r2SCAN gives BC$_2$N [No. 160] a ΔE$_f$ of -0.41 eV per atom.
r2SCAN gives Ga$_8$CoSc$_2$ [No. 123] a ΔE$_f$ of -0.47 eV per atom.
r2SCAN+rVV10 gives loellingite iron diarsenide a ΔE$_f$ of -0.17 eV per atom. As measured, FeAs2 (Pnnm) has a formation enthalpy of -86 kJ/mol (powder, high-temperature calorimetry by Stolyarova).
r2SCAN gives Al$_8$Mn$_4$Ca [No. 139] a ΔE$_f$ of -0.29 eV per atom.